## ZrSSe in P-3m1, no. 164
DFT (LDA) results
theoretical band gap: 0.20 eV
experiment: band gap 1.46 eV (single crystal, n-type, approximate)

## Cd4SeS3 in P-43m, no. 215
PET-OMAD-S+D3(BJ) (machine-learned potential) results
Debye characteristic temperature from elastic data: 193.3 K

## cubic niobium(III) nitride
DFT-PBE results
V/N: 10.8 Å3/atom
experiment: volume 10.57 Å³/atom (diffraction)

## MoSTe in Cm, no. 8, 2D slab, 1-layer-thick film
PBE+D3(BJ) results
formation energy per atom: -0.51 eV per atom

## NaBiSe2 in R3m
PET-OMat-S (machine-learned potential) results
formation energy per atom: -0.57 eV per atom

## TiWCN in P3m1, no. 156
DFT-PBEsol results
mean density of states in a window of roughly ±0.4 eV centred on EF: 0.373 states/eV per atom
spin polarization near EF: -4.96 %
largest on-site spin moment: 0.414 μB

## Ge2P2Te in P-3m1, no. 164
DFT (LDA) results
mean density of states in a window of roughly ±0.2 eV centred on EF: 0.424 states/eV per atom

## Ga3Al2As5 in Imm2, no. 44, (100) face, 6.1 Å thick layer
DFT (LDA) results
remark: doubtful: it includes the strain energy of another functional's geometry
γ_surf: 0.89 J/m2

## NbW2CN2 in P-6m2, no. 187, neutral missing tungsten atom, 24 atoms per supercell
DFT-PBEsol results
remark: doubtful
mean density of states in a window of roughly ±0.4 eV centred on EF: 0.237 states/eV per atom

## scandium orthoaluminate in R3c, no. 161
PW91 results
remark: doubtful: it includes the strain energy of another functional's geometry
formation energy per atom: -3.33 eV per atom

## α-cristobalite silicon(IV) oxide in P41212, no. 92, (100) face, 5.0 Å thick layer
Vashishta (force field) results
remark: doubtful: this method may have relaxed the cell to another structure than the given one
γ_surf: 0.44 J/m2
experiment: SiO2 (amorphous): mean surface energy 0.26 J/m² (296 K, total surface energy (enthalpy), heat of solution)

## PbSnO2 in P4mm, no. 99, neutral missing tin atom, 32-atom supercell, elemental reference states
SevenNet-0 (machine-learned potential) results
remark: doubtful: it includes the strain energy of another functional's geometry
energy of formation: 2.19 eV

## La3YO6 in P3m1, no. 156, neutral missing oxygen atom (site 5 of 6), 40 atoms per supercell
DFT-PBEsol results
mean outward relaxation of the nearest neighbours around the defect: 0.076 Å
greatest distance moved by any host atom: 0.091 Å

## Si2Ge2H, 2D slab, Cl-terminated in place of the outermost H
HSE06@PBE results
theoretical band gap: 0.91 eV

## dithallium oxide in R-3m, no. 166
LDA (VWN) results
effective mass of electrons: 0.13 m0

## khatyrkite (Al2Cu)
PET-OMat-S (machine-learned potential) results
V/N: 14.9 Å3/atom
experiment: volume 14.96 Å³/atom (diffraction)